rhombohedral In₂Ga₅P₇ in R3m, #160 (uniaxial [0001] strain of +3%) was studied in PET-OMAD-S (machine-learned potential), where its volume equals 22.0 Å³/atom.

Within BEEF-vdW, tetragonal SrBi₄O₆Br₂ in I4/mmm, #139 is found to have a density of states within about 0.4 eV of the Fermi level of 0.200 states/eV per atom.

trigonal BaAlGeH in P3m1, #156 (uniaxial [0001] strain of +1.5%) was studied in GGA-PBEsol, where its mean electron effective mass equals 0.25 m_e.

Within HSE, tetragonal InS in I4/mmm, #139 (under 1.5 GPa) is found to have a theoretical band gap of 0.67 eV. In the lab, InS (β, orthorhombic, Pnnm) at ambient pressure shows a band gap of 2.07 eV (indirect).

Within r²SCAN+SOC, trigonal BaSrZn₆In in P3̄m1, #164 (P3̄m1 ordering, 0% unlike pairs) (remark: doubtful: it includes the strain energy of another functional's geometry) is found to have a formation energy of -0.22 eV/atom.

corundum-type Ga₂O₃ ((101̄0) in-plane biaxial strain of -2.4%) was studied in GGA-PBEsol, where its mean electron effective mass equals 0.24 m_e. Experimentally, Ga2O3 (alpha (corundum, rhombohedral), R-3c) has an electron mass of 0.316 m_e (film, along c, infrared ellipsometry).

Within HSE, rhombohedral Li₃MoO₃Cl₃ in R3, #146 is found to have a theoretical smallest direct gap of 4.053 eV.

Pd3Ga7 in Im-3m was studied in PET-OMat-S (machine-learned potential), where its volume equals 17.8 Å³/atom.

Within r²SCAN, tetragonal YbFe₂Ge₂ in I4/mmm, #139 (non-spin-polarized) (remark: doubtful) is found to have a volume of 15.8 Å³/atom.

trigonal GaAs₅Se₆Te₃ in P3m1, #156 was studied in r²SCAN+D3(BJ) (remark: doubtful: the gap is so narrow that the bands may be inverted), where its hole mass (harmonic mean over directions) equals 0.845 m_e.

Within rev-vdW-DF2, monoclinic PdCuZn₄ in C2/m, #12 is found to have a density of states within about 0.2 eV of the Fermi level of 0.277 states/eV per atom.

orthorhombic MgLa₂O₄ in Cmce, #64 was studied in MS1, where its theoretical band gap equals 3.92 eV.

bcc Fe in Im3̄m, #229 (up-up-down spin configuration) was studied in MS-B86bl, where its net magnetic moment equals 0.74 μB/atom. As measured, Fe (Im-3m) has a saturation moment per atom of 2.22 μB (bulk).

HfH2S2 in C2/m was studied in r²SCAN+D3(BJ) (remark: doubtful), where its hole mass (harmonic mean over directions) equals 0.404 m_e.

Within PET-MAD-S 1.6+D3(BJ) (machine-learned potential), trigonal In₄Ga₂Te₃Se₃ in P3m1, #156 ((0001) in-plane biaxial strain of -2.4%) is found to have a volume of 29.6 Å³/atom.

trigonal ordered SnZnSe₁.₇₅Te₀.₂₅ in P3m1, #156 was studied in r²SCAN, where its density of states within about 0.4 eV of the Fermi level equals 0.240 states/eV per atom.

Within r²SCAN, trigonal In₃Au₂Co₂Sb₃ in P3m1, #156 is found to have an elastic constant C33 of 117.1 GPa, an elastic constant C44 of 27.19 GPa, a Poisson's ratio (Hill average) of 0.367, a longitudinal speed of sound in a polycrystal of 3.582 km/s, a transverse speed of sound in a polycrystal of 1.643 km/s and an elastic Debye temperature of 199.9 K.

tetragonal Pt₆AgAu in P4/mmm, #123 ((001) in-plane biaxial strain of +1.5%) was studied in WC, where its theoretical band gap equals 0.00 eV.

Within SevenNet-0 (machine-learned potential), trigonal MgRhF₆ in P3, #143 is found to have a transverse speed of sound in a polycrystal of 2.368 km/s and an elastic Debye temperature of 323.2 K.

tetragonal ordered ScBiTe₀.₅Se₀.₅ in P4mm, #99 ((100) biaxial strain, ε_∥ = +2%, ε_⊥ = 0) was studied in MS1, where its density of states within about 0.2 eV of the Fermi level equals 0.143 states/eV per atom.

LuZr4TiGe4 in P4/m was studied in rMS-RPBEl (remark: doubtful: it includes the strain energy of another functional's geometry), where its formation energy equals -0.81 eV/atom.

Cs2Cu2ZrTe4 in C222 was studied in r²SCAN, where its mean electron effective mass equals 0.61 m_e.

Within GGA-PBEsol, rhombohedral perovskite LaCrO₃ ((101̄0) in-plane biaxial strain of +1.5%) (remark: doubtful) is found to have a hole mass (harmonic mean over directions) of 5.508 m_e.

Within GGA-PBEsol, orthorhombic Ag₃BiO₄ in Aem2, #39 (remark: doubtful) is found to have a formation energy of -0.38 eV/atom.